Computed values

## IrPt3Si4 in I4mm
revTPSS results
DOS within ~0.2 eV of EF: 0.159 states/eV per atom

## TiNbS3Se in P3m1
DFT (LDA) results
remark: doubtful: it includes the strain energy of another functional's geometry
enthalpy of formation: -1.20 eV per atom

## YSc4N5 in I4/m
r2SCAN+D3(BJ)-ATM results
remark: without LO-TO splitting
top zone-centre optical mode: 583 cm-1

## copper (Cu) in Fm-3m, +1% biaxial strain parallel to (001)
PET-OMAD-S (machine-learned potential) results
strain energy per atom: 0.820 meV per atom
average in-plane normal stress (+ tensile, − compressive): 1.101 GPa

## Ba2SrTi3O9 in Cmmm
revPBE results
effective mass of electrons: 0.58 mₑ

## weberite-type Y3TaO7 in C2221, [010], [001] shear strain component = +2.25%
DFT-PBE results
calculated lowest direct bandgap: 3.863 eV

## In3Ga2P2As3 in R3m, +1% biaxial strain in the (0001) plane, other dimensions held
WC results
strain energy per atom: 2.251 meV per atom
average in-plane normal stress (+ tensile, − compressive): 1.399 GPa

## ordered Ba0.5Sr0.5TiS3 in P4/mmm
SevenNet-l3i5 (machine-learned potential) results
elastic stiffness coefficient c44: 25.30 GPa
νH: 0.328
polycrystalline longitudinal elastic wave velocity vl: 5.701 km/s
polycrystalline shear wave velocity: 2.887 km/s
Debye temperature from elastic constants: 342.1 K

## ordered Sn0.25Si0.75O2 in P2/m
PW91 results
effective mass of electrons: 0.40 mₑ

## copper(I) bromide (CuBr) in P4/nmm, same cell size and shape as CuI
DFT (LDA) results
remark: without LO-TO splitting
top zone-centre optical mode: 156 cm-1
experimental value: unstrained CuBr (F-43m): highest zone-centre phonon = 138 cm⁻¹ (single crystal, 80 K, Raman)

## CsKPdBr4 in Pmmm, +4.5% shear strain between [100] and [010]
PET-OMat-S (machine-learned potential) results
strain energy per atom: 0.898 meV per atom
shear component of the stress tensor: 0.155 GPa

## Cd2HfO4 in Pbam
DFT-PBEsol results
remark: doubtful: it includes the strain energy of another functional's geometry
enthalpy of formation: -2.13 eV per atom

## BiSbTe3, sheet
DFT-PBE results
a: 4.358 angstrom
cell length b: 7.570 angstrom
average nearest-neighbor distance ⟨dNN⟩: 3.041 angstrom
z_max − z_min of the atomic positions: 7.500 angstrom

## Cd2AsBr in P3m1, same cell size and shape as Cd2AsCl
AM05 results
remark: without LO-TO splitting
top zone-centre optical mode: 220 cm-1

## HfTi2W3N6 in P3m1, +2% biaxial strain in the (0001) plane
DFT-PBEsol results
DOS within ~0.4 eV of EF: 0.398 states/eV per atom
strain energy per atom: 15.17 meV per atom
average in-plane normal stress (+ tensile, − compressive): 11.89 GPa

## CaMnAsBr in Pmm2
DFT-PBEsol results
remark: not the ground state
DOS within ~0.2 eV of EF: 0.227 states/eV per atom
average Fermi velocity: 2.944 10⁵ m/s
spin polarization near EF: -27.27 %
maximum local spin moment: 4.255 μB

## 3C-silicon carbide in F-43m, +1% biaxial strain parallel to (111)
Tersoff (force field) results
average volume per atom: 10.3 Å³/atom
experimental value: unstrained SiC (F-43m): volume = 10.35 Å³/atom (diffraction)

## CuSnO2 in P4mm, -1.2% biaxial strain parallel to (001)
PBE+D3(BJ) results
remark: doubtful
DOS within ~0.2 eV of EF: 0.306 states/eV per atom
average Fermi velocity: 4.217 10⁵ m/s
average in-plane normal stress (+ tensile, − compressive): -2.549 GPa

## ordered GaP0.5Sb0.5 in R3m
PET-OMat-S (machine-learned potential) results
average volume per atom: 25.3 Å³/atom

## beta-PdZn in P4/mmm, uniaxial strain ∥ [001]: +1.6%, transverse dimensions constant
DFT-PBE results
lowest optical-branch frequency at the BZ center (negative for an imaginary mode): 149.6 cm-1

## Sr2SnTiO6 in I4/m
rigid-ion Morse (force field) results
remark: doubtful
energy per atom referenced to the P4/mmm structure: -8.39 meV per atom

## ordered In0.75Al0.25Sb in Cm, Cm chemical order, 38% hetero-pairs
DFT-PBEsol results
remark: doubtful: the gap is so narrow that the bands may be crossed or inverted
calculated band gap: 0.03 eV

## ordered TaAs0.5P0.5 in Imm2, +0.75% [100] uniaxial strain
PET-MAD-S 1.6 (machine-learned potential) results
average volume per atom: 16.6 Å³/atom

## ordered Ge0.5Si0.5O2 in Cmmm, same cell size and shape as HfSiO4
DFT-PBE results
calculated lowest direct bandgap: 1.298 eV